[PBEsol] Sb4GaN4As in I-4m2 (remark: doubtful): density of states within about 0.2 eV of the Fermi energy = 0.344 states/eV per atom
[PBEsol] InAl3BSb5 in R3m: formation energy per atom = 0.1 eV per atom
[r2SCAN+rVV10] SnPSe in Pnna, -2% biaxial strain in the (001) plane: maximum first-shell bond length around tin = 2.565 Å, strain component in the direction normal to (001) = 2.301 %
[PBEsol+SOC] La2NiZnO6 in C2/m (remark: doubtful): harmonic average of the effective mass of holes over crystal directions = 3.309 m0
[MACE-MPA-0 (machine-learned potential)] TaCu2Al5 in I4/mmm: formation energy per atom = -0.2 eV per atom
[PBEsol] MgZn4Se2Te3 in R3m, uniaxial strain ∥ [11-20]: +2%, transverse dimensions constant: calculated electronic band gap = 0.5 eV
[GLLB-SC] C6Al2Cl10N2S4 in P-1 (remark: doubtful): harmonic average of the effective mass of holes over crystal directions = 4.260 m0
[WC] hematophanite (Pb4Fe3O8Cl), under 12 GPa pressure: spin polarization near E_F = -64.75 %, largest atomic spin magnetic moment = 3.620 μ_B [measured: Pb4Fe3O8Cl (P4/mmm): ordered moment = 3.94 μB (for Fe, at 10 K, by neutron diffraction, on a powder)]
[PBEsol] silver tetraiodozincate in Aem2: density = 5.538 g/cm3, average nearest-neighbour interatomic distance = 2.665 Å, a = 8.713 Å, b = 8.639 Å, c lattice constant = 12.57 Å, mean first-shell distance at the I site = 2.684 Å
[TPSS] Hf2ZrSnO8 in P-42m: average volume per atom = 11 Å³ per atom
[r2SCAN+rVV10] CaPt2GeSi in P4/nmm: average volume per atom = 18 Å³ per atom
[HSE06] NbTaGe in I4/mmm (remark: without LO-TO splitting): ω_max(Γ) = 260 1/cm
[PBEsol+DMFT] CoIr2Pd3 in R32: largest local d moment surviving at long times in the paramagnet = 1.228 μ_B, largest instantaneous d-shell magnetic moment = 1.760 μ_B, effective mass enhancement = 1.885
[r2SCAN] Pt2Si3 in P-4c2: a = 5.970 Å, c lattice constant = 8.692 Å, density = 10.17 g/cm3, average nearest-neighbour interatomic distance = 2.471 Å
[LDA] C6N6Se3 in P21/m (remark: doubtful): CBM effective mass = 1.48 m0
[r2SCAN] perovskite bismuth indate in Pna2_1, -1.6% [010] uniaxial strain: average volume per atom = 14 Å³ per atom [measured: unstrained BiInO3 (Pna21): volume = 13.99 Å³/atom (diffraction)]